Computed values

Cs5Cl3Br2 in Cmmm, neutral Br-on-Cl antisite (site 2 of 2), 30-atom cell, from the pure elements | DFT-PBEsol | ΔE$_f$ 0.2 eV
InTe in Fm-3m | PET-MAD-S 1.6 (machine-learned potential) | Voigt–Reuss–Hill shear modulus 14.83 GPa | Young's modulus (Voigt–Reuss–Hill average) 39.64 GPa | second-order elastic constant C$_{11}$ 72.26 GPa | second-order elastic constant C$_{12}$ 24.43 GPa | second-order elastic constant C$_{44}$ 10.66 GPa | Poisson's ratio from the Hill-averaged bulk and shear moduli 0.336
(100) Ga$_3$In$_2$Sb$_5$ surface in Imm2, 8.9 Å thick | MACE-MPA-0 (machine-learned potential) | specific surface energy 0.4 J/m²
MnPdTe2 in P-3m1, (11-20) surface, 4.1 Å film | DFT-PBEsol | vacuum work function 4.6 eV
(010) AlNaK$_2$As$_2$ surface in Ibam, 22.7 Å thick | DFT-r2SCAN | IP 2.0 eV
Sc$_9$GaY$_2$N$_{12}$ in C2/m | DFT-PBE (remark: doubtful: the gap is so narrow that the bands may be inverted) | electron effective mass m* 0.22 m_0
FeLa$_3$O$_6$ in R3 | DFT-PBEsol | maximum site-projected spin moment 3.753 μ_B
SnTiS$_2$TeSe, two-dimensional structure | DFT-PBEsol (remark: doubtful) | vacuum work function 5.6 eV
Zn$_3$Mg$_3$Te$_2$Se$_4$ in Cm | PET-OMat-S+D3(BJ) (machine-learned potential) | formation energy per atom -0.8 eV atom⁻¹
NiCuSeS in P3m1 | DFT-PBE (remark: doubtful: it includes the strain energy of another functional's geometry) | ΔH$_{mix}$ relative to CuNiS$_2$ (P3m1) and CuNiSe$_2$ (P3m1) 7.037 meV/atom
Zn4SeTe3 in Amm2, neutral Te-on-Se antisite, 32-atom cell, from the pure elements | PW91 (remark: doubtful: it includes the strain energy of another functional's geometry) | ΔE$_f$ 0.7 eV
SnGeSiN$_4$ in Imma | PBE0 | calculated maximum gap around the Fermi energy 4.122 eV | calculated energy gap between occupied and unoccupied states 4.122 eV
AlGa$_2$InP$_4$ in Amm2 | DFT-PBEsol | mean interatomic distance between gallium and its 4 nearest neighbouring atoms 2.373 Å
(11-20) lithium niobate-type ZnGeO$_3$ surface, 5.0 Å thick | PBEsol+D3 | IP 6.5 eV
(110) NiO surface in Fm-3m, 4.3 Å thick | rev-vdW-DF2 (remark: doubtful) | calculated E$_{gap}$ 0.0 eV; vs expt.: bulk NiO (NaCl type, Fm-3m): band gap 4.0 eV
roquesite (InCuS$_2$) | DFT-r2SCAN | lattice parameter along the a axis 5.521 Å | c 11.13 Å | theoretical density 4.748 g/cc | average nearest-neighbor distance ⟨d$_{NN}$⟩ 2.356 Å | shortest interatomic distance 2.311 Å; vs expt.: a = 5.52, c = 11.06 Å (chalcopyrite), density 4.75 g/cm³ (chalcopyrite)
SnSi$_2$ in Cm, Ga-on-Sn substitution (site 3 of 4), 1/12 substitution | DFT-PBEsol | ΔE$_{sub}$ -0.2 eV
(11-20) CuScTe$_2$ surface in P3m1, 4.2 Å thick | DFT-PBE | average nearest-neighbor distance ⟨d$_{NN}$⟩ 2.633 Å | film thickness measured between the outermost atomic centers 2.731 Å | shortest interatomic distance 2.566 Å
Ga$_2$TeSe in R3m, two-dimensional structure, 1-layer-thick film | DFT (LDA) | calculated E$_{gap}$ 1.1 eV; vs expt.: GaTe0.5Se0.5 (alloy, monoclinic, C2/m): band gap 1.8 eV (nanostructure, photoluminescence)
AlGaO$_3$ in R32, neutral missing Al atom, 40-atom supercell, elemental reference states | DFT-PBEsol | ΔE$_f$ 12.2 eV
In2AsP in P-4m2 | MACE-MPA-0 (machine-learned potential) | maximum phonon frequency at Γ (simulation cell) 299.9 cm⁻¹ | ΔH$_{mix}$ relative to InP (F-43m) and InAs (F-43m) 0.136 meV/atom
thorite (ThSiO$_4$), (110) surface plane, 5.0 Å thick | HSEsol | calculated smallest direct gap 5.309 eV
CoNiAl2 in P4/mmm, (110) surface, 8.0 Å film | DFT-PBEsol (remark: doubtful) | electronic density of states near the Fermi level (within about 0.2 eV) 0.623 states/eV per atom
Ga4Al2P5N in C2, neutral Ga vacancy (next to 4 P), 36-atom cell, from the pure elements | DFT-PBEsol | ΔE$_f$ 4.0 eV
(110) chalcopyrite InCuTe$_2$ surface, 8.7 Å thick | DFT-PBEsol (remark: doubtful: it includes the strain energy of another functional's geometry) | specific surface energy 0.4 J/m²
(101) Ni$_2$B surface in I4/mcm, 8.0 Å thick | vdW-DF2 (remark: doubtful: it includes the strain energy of another functional's geometry) | specific surface energy 1.7 J/m²
HfSn in R-3m, (11-20) surface, 11.2 Å film | DFT-PBE | vacuum work function 3.5 eV
Al$_2$GaLi$_3$O$_6$ in C2/m, neutral missing Li atom (site 1 of 2), 36-atom supercell, elemental reference states | PBE+D3 (remark: doubtful: it includes the strain energy of another functional's geometry) | ΔE$_f$ 5.3 eV
K4ZnAsP in R3m | RPBE | calculated E$_{gap}$ 1.1 eV
α-LiAlO2 in R-3m, (11-20) surface, 7.1 Å film | revPBE | IP 5.5 eV
MnRh2O4 in Fd-3m | DFT-r2SCAN | calculated maximum gap around the Fermi energy 1.163 eV | calculated energy gap between occupied and unoccupied states 1.163 eV
LiNaSi$_4$N$_6$ in Cm | DFT-PBEsol | formation energy per atom -1.2 eV atom⁻¹